B2 CoTi (Pm-3m) by revTPSS (remark: doubtful) -> electronic density of states near the Fermi level (within about 0.2 eV) 0.735 states/eV per atom, spin polarization around the Fermi energy 65.22 %
LuLaGeI2, 2D form, strained -1.2% along both in-plane axes by DFT-PBE (remark: doubtful) -> ionization potential 4.43 eV
GaBNSb (No. 25), fixed AlBNSb cell by DFT-PBE -> electronic density of states near the Fermi level (within about 0.2 eV) 0.349 states/eV per atom, mean Fermi speed 6.452 10⁵ m/s
HfNbTi2O8 (Cmm2) by DFT-PBEsol -> net spin moment 0.07 Bohr magnetons per atom
PtPdGeSi (P21) by DFT (LDA) -> electronic density of states near the Fermi level (within about 0.2 eV) 0.266 states/eV per atom
Mo3S5Te, sheet, +2% biaxial strain in its plane by vdW-DF2 (remark: doubtful) -> ionization potential 5.36 eV
Zn5MgO6 (No. 156), biaxial ε_∥ = +2%, (0001) plane by rigid-ion Morse (force field) -> atomic volume 11.8 Å^3/atom
Ga4Ni9Mn3 (No. 123), biaxial ε_∥ = -1.6%, (001) plane by PET-OMat-S (machine-learned potential) -> elastic strain energy 2.488 meV per atom, direction-averaged in-plane stress σ_ip (positive for tension) -2.127 GPa
rhombohedral antimony (No. 166), -0.75% strain applied along the [0001] axis by DFT-PBE -> atomic volume 31.6 Å^3/atom [experiment: unstrained Sb (R-3m): volume = 29.99 Å³/atom (78 K, diffraction)]
Si2As2O (Cmc21) by DFT-PBE -> calculated direct band gap 1.436 eV
GaSb (Immm) by PET-OMat-S (machine-learned potential) -> Voigt–Reuss–Hill shear modulus 28.28 GPa, E_Hill 70.92 GPa, relative energy vs. the wurtzite polymorph 184.0 meV per atom [experiment: GaSb (F-43m): shear modulus = 34 GPa (polycrystal, 298 K), Young's modulus = 85 GPa (polycrystal, 298 K)]
HgZnSSe (P3m1) by HSE06@PBE -> calculated bandgap 1.17 eV
Ti3GeO8 (No. 65), biaxial ε_∥ = +2.4%, (010) plane by GW (G₀W₀@PBE) -> calculated direct band gap 2.574 eV
B2NP (No. 160) by DFT-PBEsol -> Voigt–Reuss–Hill shear modulus 190.4 GPa, E_Hill 442.2 GPa, elastic stiffness constant C11 445.9 GPa, elastic stiffness constant C12 91.62 GPa, elastic stiffness constant C13 72.52 GPa, elastic stiffness constant C33 605.3 GPa
carbon (C) (No. 69), +1% strain applied along the [100] axis by DFT (LDA) -> calculated bandgap 0.00 eV [experiment: unstrained C (phase not stated): band gap = 5.47 eV (indirect)]
AlBN2 (No. 160) by DFT (LDA) -> calculated bandgap 3.12 eV